DFT results

compound & symmetry & system & functional & remark & ionization potential [eV] & experiment \\
\hline
Ga3AlN3P & Cm & (010) surface, 8.3 Å film & r2SCAN+rVV10 & - & 5.27 & - \\
ordered GaSe$_{0.5}$S$_{0.5}$ & #156 & free-standing 2D crystal, 3-layer slab & r2SCAN+D3(BJ) & doubtful & 5.46 & - \\
chalcopyrite GaP$_{0.5}$As$_{0.5}$(1 1 0) & #122 & slab thickness = 13.7 Å & HSE06@PBE & - & 5.48 & - \\
SnS$_{2}$ (tin disulfide) & - & Se$_\text{S}$ in a sheet, substitution level 1/24 & PBE+D3(BJ) & - & 6.72 & - \\
ScIn2Cu3O6 & C2/m & (010) surface, 4.9 Å film & PW91 & - & 4.64 & - \\
AlSb (aluminum antimonide) & - & (1 1 0) surface, slab thickness = 4.4 Å & DFT-PBEsol & - & 5.19 & ionisation energy 5.22 eV ((110) face) \\
B1 yttrium nitride(0 0 1) & - & slab thickness = 9.8 Å & HSE06@PBE & - & 3.92 & - \\
ZnTe (zinc telluride) & - & (10$\bar{1}$0)-cut slab, film thickness ~11 Å & DFT-PBE & - & 5.21 & - \\
YLuO$_{3}$(11$\bar{2}$0) & #194 & slab thickness = 3.6 Å & AM05 & - & 4.94 & - \\
scheelite lanthanum niobate(0 0 1) & - & slab thickness = 5.7 Å & WC & - & 6.62 & - \\
In$_{2}$AlPAs$_{2}$(0 1 0) & #8 & slab thickness = 4.2 Å & DFT (LDA) & - & 5.53 & - \\
AlN (aluminum nitride) & - & (10$\bar{1}$0) surface, slab thickness = 5.4 Å & PBE+D3 & - & 5.67 & AlN (P63mc): ionisation energy 9.5 eV (air-exposed epitaxial film, unchanged after sputter and anneal, synchrotron ARUPS) \\
monoclinic silver carbonate(0 0 1) & - & slab thickness = 4.9 Å & DFT-PBE & - & 5.73 & - \\
V$_{2}$MoO$_{8}$ & - & free-standing 2D crystal & DFT-PBE & doubtful & 8.41 & - \\
ordered Ga$_{0.5}$Al$_{0.5}$BN$_{2}$(11$\bar{2}$0) & #156 & slab thickness = 4.3 Å & DFT-PBE & - & 4.97 & - \\
NaCl (sodium chloride) & - & (110)-cut slab, about 8 Å thick, with potassium in place of the outermost sodium & DFT-PBE & - & 5.59 & - \\
herzenbergite (tin monosulfide) & - & free-standing 2D crystal, thickness 1 layer & rev-vdW-DF2 & - & 4.76 & SnS (Pnma): ionisation energy 4.71 eV (single crystal, 300 K, XPS) \\
InP (indium phosphide) & - & (1 1 0) surface, slab thickness = 4.2 Å & optB86b-vdW & - & 5.51 & ionisation energy 5.69 eV ((110) face, photoelectric threshold) \\
YAlO$_{3}$ (yttrium orthoaluminate) & #167 & (11$\bar{2}$0) surface, slab thickness = 8.0 Å & RPBE & - & 6.13 & - \\
AlNbO$_{4}$ (aluminum niobate) & #60 & (0 1 0) surface, slab thickness = 11.3 Å & DFT-PBEsol & - & 6.83 & - \\
scheelite hafnium germanate(0 0 1) & - & slab thickness = 7.9 Å & revPBE & - & 7.27 & - \\
BN & F-43m & (110) surface, 7.7 Å film & HSE03 & - & 7.36 & - \\
PdPtS$_{2}$ & - & (100)-cut slab, t$_{film}$ ≈ 9 Å, surface ∥ parent {101}_tet, O replacing the outermost S & DFT-PBE & - & 5.32 & - \\
K$_{4}$ZnAs$_{2}$(11$\bar{2}$0) & #166 & slab thickness = 14.2 Å & DFT-PBEsol & - & 2.89 & - \\